Computed values

With MACE-MPA-0 (machine-learned potential), we obtain for PbBe3TeSSe2 (Cm, monoclinic) a volume of 22 Å³/atom. Calculations on Rb2BrI (R-3m) with optB88-vdW yield a lowest optical phonon at the zone centre (negative if imaginary) of 63.66 cm⁻¹. With DFT (LDA), we obtain for NaPtPO4 (I4/mcm, tetragonal) (remark: doubtful: it includes the strain energy of another functional's geometry) a formation energy of -1.8 eV/atom. Calculations on NiAgCu3 (Imm2) with EAM (force field) yield a volume of 13 Å³/atom. Calculations on PbCd3TeSSe2 (Cm) with MS2 yield a hole mass (harmonic mean over directions) of 0.763 m_e. Calculations on Si (Ia-3, cubic) (pressurized to 8 GPa) with rSCAN yield a volume of 17 Å³/atom. Experiment gives Si (Ia-3) at ambient pressure a volume of 18.26 Å³/atom (diffraction). Calculations on In2Al3N3P2 (R3m) with DFT-r2SCAN (remark: without LO-TO splitting) yield a highest zone-center phonon of 722 cm-1. With HSE06+D3(BJ), we obtain for VSTe (P3m1, trigonal) (remark: doubtful) an elastic constant C44 of 14.78 GPa and a Poisson's ratio (Hill average) of 0.324. With DFT-PBEsol, we obtain for TaSi (Pnma, orthorhombic) (+1% strain along the [001] axis, no transverse cell relaxation) a density of states within about 0.2 eV of the Fermi level of 0.529 states/eV per atom, an energy relative to the unstrained cell of 1.979 meV/atom and a uniaxial stress, positive in tension of 4.137 GPa. With rMS-RPBEl, we obtain for KAgC2 (P4/mmm) (-1.5% biaxial strain in the (110) plane) an energy relative to the unstrained cell of 5.763 meV/atom and a mean in-plane stress, positive in tension of -2.339 GPa. With DFT-PBEsol, we obtain for AlB2N3 (I-4m2) (at 3 GPa) a lowest optical phonon at the zone centre (negative if imaginary) of 330.2 cm⁻¹, a mean lattice thermal conductivity at 300 K of 205.4 W/(m K), a lattice thermal conductivity across the c axis at 300 K of 237.1 W/(m K) and a mean lattice thermal conductivity at 300 K with a single isotope of each element of 220.0 W/(m K). With DFT-PBEsol, we obtain for K5H4I (Immm, orthorhombic) a calculated smallest direct gap of 3.342 eV. Calculations on Si3C (P-3m1, trigonal) (uniaxially strained by +2% along [11-20]) with DFT-PBEsol yield a lowest optical phonon at the zone centre (negative if imaginary) of 89.73 cm⁻¹. Calculations on CaPbSSe (R3m) with mTASK yield a calculated smallest direct gap of 3.133 eV. With DFT-r2SCAN, we obtain for ScMnPb (P6_3/mmc, hexagonal) a density of states within about 0.2 eV of the Fermi level of 0.875 states/eV per atom, a spin polarisation near the Fermi level of -47.17 % and a largest spin moment on one atom of 3.957 μB. With optB88-vdW, we obtain for ScS (P-6m2, hexagonal) (using the ScSe cell parameters) a calculated band gap of 0.0 eV. Experimentally, unstrained ScS (Fm-3m) has a band gap of 0 eV (metallic, no gap).